Compound & Space group & Case & Theory & Remark & Result & experiment \\
\hline
pyrite-type IrS2 & - & - & GGA-PBE & doubtful: it includes the strain energy of another functional's geometry & ΔEf -0.27 eV/atom & IrS2 (Pnma): formation enthalpy -33 kcal/mol (298 K) \\
PtHg2GaPb2 & R-3m & (11-20) surface, 9.5 Å film & GGA-PBE & - & E_surf 0.41 J m⁻² & - \\
α-cristobalite GeO2(001) slab & - & 10.8 Å film & r²SCAN & - & E_surf 1.68 J m⁻² & - \\
chalcopyrite CdSnAs2 & - & neutral Cd-on-As antisite defect (Cd_As), 32-atom cell, from the pure elements & GGA-PBEsol & doubtful & formation energy 1.12 eV & - \\
Ti3SeS2 & Cm & - & GGA-PBEsol & without LO-TO splitting & top zone-centre optical mode 375 cm^-1 & - \\
RhCuAl4 & I422 & (100) surface, 6.0 Å film & GGA-PBE & - & E_surf 1.51 J m⁻² & - \\
Hf2ZrSSe5 & Cm & - & PBE+D3(BJ) & - & ΔEf -1.39 eV/atom & - \\
ordered Ge0.5Si0.5O2 & P-421m & - & HSE06 & - & calculated minimum direct band gap 4.623 eV & - \\
Ca3GeS & Pnma & N atom occupying a S lattice site (N_S), 25% N & r²SCAN & - & calculated largest gap near EF 0.966 eV; calculated occupied-unoccupied gap 0.000 eV & - \\
tungsten tantalum telluride (WTaTe4) & P-6m2 & neutral W vacancy (V_W), 24-atom cell & LDA & - & electronic DOS in a window of about ±0.4 eV centered on the Fermi energy 0.680 states/eV per atom & - \\
GeSi3C3Sn & P3m1 & neutral H in an interstitial position (H_i), 32-atom cell & GGA-PBEsol & - & maximum host-atom displacement 0.240 Å & - \\
B3 AlSb(110) slab & - & 6.5 Å film & HSE06 & - & ionization potential (IP) 5.25 eV & ionisation energy 5.22 eV ((110) face) \\